First-principles data

formula & symmetry & case & method & remark & top optical phonon [cm-1] & experiment \\
\hline
MgRuGe2O6 & C2/m & - & MACE-MPA-0 (machine-learned potential) & without LO-TO splitting & 651 & - \\
FrNa2TaO4 & I-42m & - & r²SCAN & without LO-TO splitting & 832 & - \\
Bi4O7 & P-1 & (001) plane strained biaxially by +1% & r²SCAN & without LO-TO splitting & 650 & - \\
ZrGaTl2 & I4/mmm & - & r²SCAN & without LO-TO splitting & 164 & - \\
Y3Sc2InN6 & P3m1 & - & r²SCAN & without LO-TO splitting & 609 & - \\
Ga5P4Sb & R3m & under 4.5 GPa & PET-MAD-S 1.6 (machine-learned potential) & without LO-TO splitting & 408 & - \\
rock-salt TiC & - & -0.75% strain applied along the [001] axis & LDA & without LO-TO splitting & 575 & - \\
GeSb2Te4 & R3m & - & r2SCAN+rVV10 & without LO-TO splitting & 186 & GeSb2Te4 (alloy, R-3m): highest zone-centre phonon 172.5 cm⁻¹ (film, Raman scattering at 633 nm) \\
CuAl2AsS2 & I-4m2 & - & WC & without LO-TO splitting & 446 & - \\
LuCo2Ge2 & I4/mmm & -3% strain applied along the [001] axis & HISS & without LO-TO splitting & 341 & - \\
Mo2CuAl & I4/mmm & - & PET-OMAD-S (machine-learned potential) & without LO-TO splitting & 357 & - \\
CaFe2Si2 & I4/mmm & - & r²SCAN & without LO-TO splitting & 368 & - \\
Al4TeSeS2 & R3m & - & rVV10 & without LO-TO splitting & 446 & - \\
KAgTe & P4/nmm & - & r²SCAN & without LO-TO splitting & 131 & - \\
PtNiGeSi & Pmn21 & - & MACE-MPA-0 (machine-learned potential) & without LO-TO splitting & 403 & - \\
TlBiS2 & R3m & - & r²SCAN & without LO-TO splitting & 248 & - \\